First-principles data

With HSE, we obtain for Sr2CdBi2 in Cmc2_1 (on the lattice of Sr2CdSb2) a theoretical smallest direct gap of 0.599 eV. Calculations on Cd2Zn3S2Se3 in R3m (-2% biaxial strain in the (11-20) plane) with GGA-PBEsol yield a V/N of 22.7 Å³/atom. Calculations on CsKH2 in R3m with mBEEF yield an electron band mass of 0.52 m0. With r²SCAN, we obtain for SnSiGe2 in P3m1 (+2% biaxial strain in the (0001) plane) a strain energy of 9.085 meV per atom and a mean biaxial stress (tension positive) of 2.942 GPa. With PET-MAD-S 1.6 (machine-learned potential), we obtain for ScPt2Ga in P6_3/mmc (remark: without LO-TO splitting) a highest-frequency Γ mode without LO–TO splitting of 228 cm-1. With HISS, we obtain for ZrHfGe2Sb2 in P4mm (on the lattice of ZrNbGe2Sb2) a DOS near E_F (about ±0.2 eV) of 0.257 states/eV per atom. With HSE, we obtain for Sc2InC in R-3m a formation energy per atom of -0.70 eV per atom. With rev-vdW-DF2, we obtain for La2Pd2SnAs in P-6m2 (on the lattice of La2Pd2GeAs) a DOS near E_F (about ±0.2 eV) of 0.493 states/eV per atom. Calculations on Sc2Cu3Zn in P-3m1 with PET-OMat-S (machine-learned potential) yield a V/N of 15.7 Å³/atom. Calculations on CaAgLaGa in F-43m with GGA-PBEsol yield a Debye temperature derived from elastic moduli of 229.2 K. Calculations on HfSe3 in P2_1/m (+1.5% uniaxial strain along [010]) with r2SCAN+D3(BJ) yield a longest Hf bond length in the first coordination shell of 2.870 angstrom and an average strain perpendicular to the loading direction of -0.316 %. With HSE03, we obtain for Na2BaPtO4 in I-4m2 a V/N of 15.3 Å³/atom. With r²SCAN, we obtain for La2P in I41/amd a V/N of 34.2 Å³/atom. With r²SCAN, we obtain for ZnSiN2 in R3m (at 3 GPa) a change in cell volume of -1.546 %. With HISS+SOC, we obtain for V2Ta in P-3m1 (on the lattice of V2W) a DOS near E_F (about ±0.2 eV) of 1.110 states/eV per atom and a Fermi-surface average of v_F of 3.115 10⁵ m/s. Calculations on Cu2Ga2Se3S in C2 (at 3 GPa) with GW (G0W0@HSE06) yield a theoretical E_gap of 1.71 eV. Experiment gives CuGaS0.5Se1.5 (alloy, I-42d) at ambient pressure an optical gap of 1.67 eV (absorption). Calculations on La2InFeO6 in R-3 with r2SCAN+rVV10 (remark: not the ground state; doubtful) yield an electron band mass of 4.32 m0. With HSE, we obtain for RuSn2 in I4/mcm (+1.6% biaxial strain in the (100) plane) a V/N of 19.7 Å³/atom. Experimentally, unstrained RuSn2 (I4/mcm) has a volume of 19.37 Å³/atom (diffraction). With HSE, we obtain for MgAg2SiTe4 in I-42m (-3% biaxial strain in the (100) plane, other dimensions held) a theoretical E_gap of 1.52 eV. With HSEsol, we obtain for SrPdH4 in Immm (+4.5% shear strain between [001] and [100]) a theoretical E_gap of 2.11 eV. Calculations on LaYTl2S4 in P2/m with r2SCAN+SOC yield a V/N of 27.8 Å³/atom. Calculations on γ′-Ni3Al in Pm-3m (+1.2% biaxial strain in the (110) plane) with WC (remark: doubtful: the smearing may have much effect on the result) yield a spin polarization ratio near the Fermi energy of -35.16 % and a largest local magnetic moment (spin contribution) of 0.240 μ_B. In the lab, unstrained Ni3Al (cubic Cu3Au type (L1_2), Pm-3m) shows an ordered moment of 0.075 μB (for Ni, magnetisation). Calculations on Ag2Ni3In in R-3m (on the lattice of Mg2Ni3In) with GGA-PBEsol yield a DOS near E_F (about ±0.2 eV) of 0.790 states/eV per atom, a polarization-averaged intraband plasma energy of 3.736 eV, a ħω_p,ab of 3.617 eV, a bare c-axis plasma frequency ω_p,c of 3.962 eV, a product of resistivity and electron mean free path, averaged over directions of 11.85 10⁻¹⁶ Ω m² and an in-plane ρ_0 × λ (⊥ c) of 11.85 10⁻¹⁶ Ω m². With PET-MAD-S 1.6 (machine-learned potential), we obtain for KLiCdS2 in P3m1 a single-crystal elastic constant C44 of 21.91 GPa, a ν_VRH of 0.265, an aggregate compressional wave velocity V_P of 4.498 km s⁻¹, a polycrystalline transverse sound velocity of 2.544 km s⁻¹ and a Debye temperature derived from elastic moduli of 295.1 K.